Simulation summary

With r²SCAN, we obtain for tetragonal NiSr<sub>2</sub>O<sub>3</sub>F (P4/nmm, no. 129) a cell volume per atom of 13.3 Å³/atom.
Calculations on K2NiF4-type Ca<sub>2</sub>GeO<sub>4</sub> ((001) biaxial strain, ε = +0.75%) with PBEsol yield a cell volume per atom of 11.7 Å³/atom. In experiments on unstrained Ca2GeO4 (Pnma), the volume is 14.46 Å³/atom (295 K, diffraction).
Calculations on tetragonal OsNaCsO<sub>4</sub> (I-4, no. 82) with PET-OMat-S (machine-learned potential) yield a cell volume per atom of 24.6 Å³/atom.
With LDA, we obtain for bcc Pd a cell volume per atom of 14.3 Å³/atom. When Pd (Fm-3m) is measured, the volume is 14.75 Å³/atom (diffraction).
With PET-OMAD-S (machine-learned potential), we obtain for V3Co7 (C2/m) (+1% biaxial strain in the (100) plane) a cell volume per atom of 10.7 Å³/atom.
Calculations on monoclinic Lu<sub>4</sub>GeAsSe<sub>2</sub> (P2/m, no. 10) with r²SCAN yield a cell volume per atom of 23.0 Å³/atom.
With PBEsol, we obtain for monoclinic WSrF<sub>6</sub> (C2/m, no. 12) a cell volume per atom of 14.4 Å³/atom.
With HSE06, we obtain for tetragonal AlZnRh<sub>4</sub>Sc<sub>2</sub> (P4/mmm, no. 123) a cell volume per atom of 14.8 Å³/atom.
Calculations on Nb4CoPt3Ge4 (Pm) with r²SCAN yield a cell volume per atom of 15.5 Å³/atom.
With r²SCAN, we obtain for rhombohedral PtCo (R-3m, no. 166) (9 GPa) a cell volume per atom of 12.9 Å³/atom. Experiment gives PtCo (P4/mmm) at ambient pressure a volume of 13.34 Å³/atom (diffraction).
Calculations on triclinic C<sub>8</sub>H<sub>6</sub>N<sub>2</sub>O<sub>2</sub>S<sub>4</sub> (P-1, no. 2) (1 GPa) with SevenNet-l3i5+D3(BJ) (machine-learned potential) yield a cell volume per atom of 11.5 Å³/atom. In experiments on C8H6N2O2S4 (P-1) at ambient pressure, the volume is 12.81 Å³/atom (298 K, diffraction).
Calculations on monoclinic Bi<sub>4</sub>ScY<sub>3</sub>O<sub>12</sub> (Pm, no. 6) with HSE06 yield a cell volume per atom of 15.2 Å³/atom.
Calculations on trigonal Zn<sub>7</sub>CaO<sub>8</sub> (P3m1, no. 156) with PBEsol yield a cell volume per atom of 12.4 Å³/atom.
With SG4, we obtain for Pt8Zr (I4/mmm) a cell volume per atom of 15.4 Å³/atom.
With PBEsol, we obtain for trigonal LaLi<sub>2</sub>NaP<sub>2</sub> (P-3m1, no. 164) a cell volume per atom of 18.8 Å³/atom.
Calculations on monoclinic NbInS<sub>3</sub> (P2<sub>1</sub>/m, no. 11) with r2SCAN+D3(BJ) yield a cell volume per atom of 19.6 Å³/atom.
With PET-OMat-S+D3(BJ) (machine-learned potential), we obtain for orthorhombic MgCu<sub>2</sub>Cl<sub>4</sub> (Ama2, no. 40) a cell volume per atom of 21.3 Å³/atom.
Calculations on MnFe2CoNi (Fmm2) (-1% uniaxial strain along [010]) with PET-OMat-S (machine-learned potential) yield a cell volume per atom of 11.2 Å³/atom.
With r²SCAN, we obtain for orthorhombic VTaRu<sub>2</sub>O<sub>8</sub> (Imm2, no. 44) ((010) biaxial strain, ε = +2.4%) a cell volume per atom of 10.9 Å³/atom.
With PET-OMat-S+D3(BJ) (machine-learned potential), we obtain for monoclinic BiAlO<sub>3</sub> (C2/m, no. 12) ((001) biaxial strain, ε = -1%) a cell volume per atom of 12.0 Å³/atom.
Calculations on tetragonal Al<sub>5</sub>Co<sub>4</sub>Mo (P4/mmm, no. 123) ((001) biaxial strain, ε = +1.2%) with r²SCAN yield a cell volume per atom of 12.2 Å³/atom.
Calculations on tetragonal Ni<sub>2</sub>Co<sub>3</sub> (P4/mmm, no. 123) with HSE06 yield a cell volume per atom of 11.2 Å³/atom.
Calculations on cubic Ru (Fm-3m, no. 225) with MS-PBEl yield a cell volume per atom of 13.5 Å³/atom. Experiment gives Ru (P63/mmc) a volume of 13.55 Å³/atom (diffraction).
With SOGGA, we obtain for cubic Ir<sub>2</sub>FeZn (Fm-3m, no. 225) a cell volume per atom of 13.1 Å³/atom.
Calculations on trigonal Ni<sub>3</sub>Fe<sub>2</sub>Ge (P-3m1, no. 164) (1.5 GPa) with PBEsol yield a cell volume per atom of 11.1 Å³/atom.
Calculations on monoclinic Ga<sub>16</sub>MgCa<sub>3</sub> (Pm, no. 6) with SevenNet-l3i5 (machine-learned potential) yield a cell volume per atom of 20.7 Å³/atom.
With r2SCAN+rVV10, we obtain for monoclinic ReSnSe<sub>4</sub> (C2/m, no. 12) a cell volume per atom of 24.2 Å³/atom.
With r²SCAN, we obtain for ScPd5As (P4/mmm) a cell volume per atom of 16.0 Å³/atom.
Calculations on monoclinic GaAl<sub>3</sub>In<sub>6</sub>P<sub>10</sub> (Pm, no. 6) with HSE06 yield a cell volume per atom of 23.5 Å³/atom.
With PBEsol, we obtain for chalcopyrite GaAgS<sub>2</sub> a cell volume per atom of 21.2 Å³/atom. In the lab, it shows a volume of 21.15 Å³/atom (diffraction).
Calculations on tetragonal Ga<sub>4</sub>Co<sub>2</sub>Fe (I4/mmm, no. 139) ((001) biaxial strain, ε = -1.2%) with PET-OMat-S (machine-learned potential) yield a cell volume per atom of 13.3 Å³/atom.
With LDA, we obtain for hexagonal MnSe (P6<sub>3</sub>/mmc, no. 194) (spin-parallel state) a cell volume per atom of 15.4 Å³/atom. Measurements on MnSe (P63mc) find a volume of 24.70 Å³/atom (diffraction).